According to r2SCAN meta-GGA, Cr2InGaO8 [Imm2] has a mean atomic volume of 10.3 Å³ per atom.
According to r2SCAN meta-GGA, the Nb-Rh-Co compound NbRhCo4 [#216] (remark: doubtful) has a mean atomic volume of 12.4 Å³ per atom.
According to DFT (PBEsol), niobium nitride (Nb4N5) [#87] (+0.75% [100] uniaxial strain) has a mean atomic volume of 11.1 Å³ per atom. In the lab, unstrained Nb4N5 (I4/m) shows a volume of 11.28 Å³/atom (diffraction).
At the optPBE-vdW level, Sn2Ge7Si [Imm2] shows a mean atomic volume of 26.1 Å³ per atom.
According to DFT (PBEsol), SnPb2CGe2 [#119] has a mean atomic volume of 26.0 Å³ per atom.
At the HSE06 hybrid DFT level, magnesium cadmium zinc selenide (MgCd3Zn2Se6) [#156] (ε_biax = +1.6% in the (11-20) plane) shows a mean atomic volume of 27.0 Å³ per atom.
According to DFT (PBEsol), Ti3In [P4/mmm] has a mean atomic volume of 17.7 Å³ per atom.
According to BEEF-vdW, K2MgGeO4 [#82] has a mean atomic volume of 16.3 Å³ per atom.